Ni2AuAl (space group F-43m) | r2SCAN | volume 12.9 Å³/atom
Y3InAlN5 (space group R3m) | r2SCAN | volume 13.0 Å³/atom
BaSrZr2O6 (space group Amm2) | PET-OMAD-S (machine-learned potential) | volume 14.4 Å³/atom
TaW5Re (space group Fmm2) | MACE-MPA-0 (machine-learned potential) | volume 16.2 Å³/atom
Rb2AgLaCl6 (space group Fm-3m) | WC | volume 31.5 Å³/atom
Ru7Al (space group Fm-3m) | PET-OMat-S (machine-learned potential) | volume 13.9 Å³/atom
Rb2KIn3Sb2 (space group R-3m) | MACE-MPA-0 (machine-learned potential) | volume 37.6 Å³/atom
Ta2IrNi8 (space group C2/m), +1.5% biaxial strain in the (001) plane | PBEsol | volume 12.1 Å³/atom
Mg2Pt9Ru (space group P4/mmm) | r2SCAN+SOC | volume 15.0 Å³/atom
Sc2Fe3Ir (space group R-3m), spins parallel | LDA | volume 13.7 Å³/atom
InGa3BAs5 (space group R3m) | mBEEF | volume 22.1 Å³/atom
Ir5Ni2Si2Ge2 (space group P3m1) | PBEsol | volume 13.8 Å³/atom
MgS (space group P63mc), started as P63mc | HSE06 | volume 22.6 Å³/atom; vs lab value: MgS (Fm-3m): volume 17.61 Å³/atom (diffraction)
Mg5ZrTa3 (space group C2/c) | r2SCAN | volume 20.5 Å³/atom
BNH5Br (space group Cmc21) | r2SCAN+D3(BJ) | volume 10.6 Å³/atom
Ba3Mg3CdAu4 (space group Cm) | PET-MAD-S 1.6 (machine-learned potential) | volume 26.9 Å³/atom
Ga2B2As3Sb (space group P3m1) | PET-MAD-S 1.6 (machine-learned potential) | volume 19.2 Å³/atom
TiPdAu6 (space group C2/m), uniaxially strained by -1% along [100] | PBEsol | volume 16.4 Å³/atom
Cd4MgS3Te2 (space group Cm) | PBEsol | volume 27.9 Å³/atom
Cr2MoVN4 (space group P-6m2), -2.25% (0001) biaxial strain | r2SCAN+rVV10 | volume 8.3 Å³/atom
Cs2SrClI3 (space group Immm) | PBEsol | volume 48.6 Å³/atom
RhSn (space group Pnma) | PBEsol | volume 18.3 Å³/atom; vs lab value: RhSn (P213): volume 16.92 Å³/atom (diffraction)
Na4AlGa3O8 (space group P1) | r2SCAN | volume 12.9 Å³/atom
AgCuAl2Se4 (space group Amm2) | r2SCAN | volume 23.1 Å³/atom
V2Ir3Zn (space group P4/mmm) | PET-OMat-S (machine-learned potential) | volume 14.0 Å³/atom
La2Co2SiGeP2 (space group P21/m), spin-paired calculation | r2SCAN | volume 19.3 Å³/atom
Ca2CeAgS4 (space group P2/m) | PBEsol | volume 22.0 Å³/atom
TaN (space group P63/mmc), at 1.5 gigapascals | MS0 | volume 10.6 Å³/atom; vs lab value: TaN (P63/mmc) at ambient pressure: volume 9.89 Å³/atom (diffraction)
Cd2Hg2SeTe3 (space group Amm2) | r2SCAN | volume 33.9 Å³/atom
ScGe3O6H3 (space group R3m), at 3 gigapascals | PBEsol | volume 12.3 Å³/atom
Hf4MoC2N3 (space group I4mm) | SevenNet-l3i5 (machine-learned potential) | volume 11.9 Å³/atom
Pb4MgSe2Te3 (space group I4mm) | r2SCAN | volume 31.3 Å³/atom